compound; symmetry; system; expt.; method; remark; result
Ag2LuLiP2; P-3m1, trigonal; -; -; GGA-PBEsol; without LO-TO splitting; highest optical phonon frequency at Γ 360 cm^-1
InAgTe2; P-4m2, tetragonal; -; InAgTe2 (chalcopyrite, I-42d): density = 6.12 g/cm³ (X-ray); r²SCAN; -; "density ρ 5.836 g/cc; average nearest-neighbor distance 2.793 angstrom; cell length a 4.547 angstrom; unit-cell parameter c 6.577 angstrom; mean bond length between the Ag site and its 4 nearest neighbours 2.780 angstrom"
CuZn4Si; P4/mmm, tetragonal; -; -; r²SCAN; -; V/N 15.8 A^3/atom
Mo10TiTa; P-1, triclinic; -; -; HSE12s; -; "N(E) within ~0.4 eV of EF 0.417 states/eV per atom; TiMo5–TaMo5 mixing energy (C2/m endmembers as reference) -1.422 meV per atom"
SrHN; I4mm, tetragonal; -; -; GGA-PBEsol; -; electron band mass 0.29 m0
Na4Cs4Po3Te; I4mm, tetragonal; -; -; PET-MAD-S 1.6 (machine-learned potential); -; bulk modulus B0 14 GPa
AlCu2Ta; P4/mmm, tetragonal; fixed TaRh2Al cell; -; r²SCAN; without LO-TO splitting; highest optical phonon frequency at Γ 268 cm^-1
TaTi2Sb; P4/mmm, tetragonal; -; -; MACE-MPA-0 (machine-learned potential); -; lowest optical-branch frequency at the BZ center (negative for an imaginary mode) 93.36 cm^-1
GaIn3Se4; R3m, rhombohedral; -; -; MS-PBEl; -; calculated smallest direct gap 0.661 eV
Ti3WN4; Pmm2, orthorhombic; -; -; mBEEF; -; magnetic moment per atom 0.24 μ_B/atom
Sc3MgO; Pm-3m, cubic; shear strain of +4.5% between the [110] and [001] directions; -; r²SCAN; -; "N(E) within ~0.2 eV of EF 0.530 states/eV per atom; energy difference ΔE with respect to the unstrained lattice 9.167 meV per atom; shearing stress 3.590 GPa"
MgV2Ga4; I4/mmm; -; -; r2SCAN+rVV10; -; calculated band gap Eg 0.00 eV
WMnO4; P-1, triclinic; -; WMnO4 (wolframite, monoclinic P2/c): ordered moment = 4.5 μB (for Mn, 9 K, neutron diffraction); GGA-PBEsol; "not the ground state; doubtful: two programs disagree under PBEsol"; maximum site-projected spin moment 4.095 Bohr magnetons
VW2Si2; P4/mbm, tetragonal; -; -; AM05+SOC; -; calculated band gap Eg 0.00 eV
hexagonal perovskite NiBaO3; -; uniaxial [0001] strain of -1%; -; OFR2; -; calculated band gap Eg 1.31 eV
MoZnO4; C2/c, monoclinic; -; -; r²SCAN; -; electron band mass 1.79 m0
GaNbSc2C; P4/mmm, tetragonal; -; -; SCAN; -; N(E) within ~0.2 eV of EF 0.573 states/eV per atom
MgZn2O3; Immm; -; -; GGA-PBEsol; without LO-TO splitting; highest optical phonon frequency at Γ 464 cm^-1
GaGeBi; R-3m; -; -; optPBE-vdW; -; N(E) within ~0.2 eV of EF 0.192 states/eV per atom
B5As2P3; R3m, rhombohedral; -; -; r2SCAN+D3(BJ)-ATM; -; "⟨ε∞⟩ 8.970; directionally averaged long-wavelength refractive index 2.995; ne − no 0.011"
LuAg3Br6; R3, rhombohedral; fixed Na3LuBr6 cell; -; HISS+SOC; -; calculated band gap Eg 3.94 eV
Mg2SiTe4; I-42m, tetragonal; -; -; GGA-PBEsol; -; V/N 33.5 A^3/atom
AlIn4Sb5; I-4m2, tetragonal; shear strain of +2.25% between the [110] and [001] directions; -; r²SCAN; -; lowest optical-branch frequency at the BZ center (negative for an imaginary mode) 36.60 cm^-1
Na2CuAs; Cmcm; +1% uniaxial strain along [001]; -; SevenNet-l3i5 (machine-learned potential); -; V/N 21.4 A^3/atom
InPt2Sc; P4/mmm, tetragonal; -; -; HSE; -; calculated band gap Eg 0.00 eV
BiSbSSe2; Cm, monoclinic; -; -; SevenNet-0+D3(BJ) (machine-learned potential); -; "Voigt–Reuss–Hill shear modulus 13.35 GPa; Young's modulus (Voigt–Reuss–Hill average) 36.09 GPa; maximum zone-centre phonon frequency ω_max of the modelled cell 231.9 cm^-1; Poisson's ratio (Voigt–Reuss–Hill average) 0.352"
TaAu5; C2/m; +3% biaxial strain in the (001) plane; -; CHGNet 0.3.0 (machine-learned potential); -; lowest optical-branch frequency at the BZ center (negative for an imaginary mode) 16.31 cm^-1
Ta4AuSiC2; P-6m2; -; -; HISS; -; N(E) within ~0.2 eV of EF 0.285 states/eV per atom
NaAl2BiO6; R3; -; -; r2SCAN+D3(BJ)-ATM; doubtful; "⟨ε∞⟩ 4.463; directionally averaged long-wavelength refractive index 2.113"
V7Cr; I4/mmm; +3% biaxial strain in the (001) plane, other dimensions held; -; r2SCAN-L; -; "N(E) within ~0.2 eV of EF 1.765 states/eV per atom; energy difference ΔE with respect to the unstrained lattice 30.29 meV per atom; average in-plane normal stress (+ tensile, − compressive) 11.75 GPa"
Mo2W2Nb3; R-3m, rhombohedral; -; -; GGA-PBEsol; -; "C33 356.3 GPa; C44 116.8 GPa; Poisson's ratio (Voigt–Reuss–Hill average) 0.326; vL (polycrystal) 5.588 km/s; polycrystalline transverse sound velocity 2.841 km/s; Debye temperature (elastic) 374.5 K"
NbPt3; P4/mmm; -; -; GGA-PBEsol; without LO-TO splitting; highest optical phonon frequency at Γ 237 cm^-1